DFT results

formula, space group, functional, volume [A^3/atom], measured
V5B2Si T2 phase, -, PBE, 11, volume = 11.38 Å³/atom (diffraction)
rocksalt PbTe, "Fm-3m, no. 225", GFN1-xTB (tight binding), 30, "volume = 33.36 Å³/atom (120 K, diffraction)"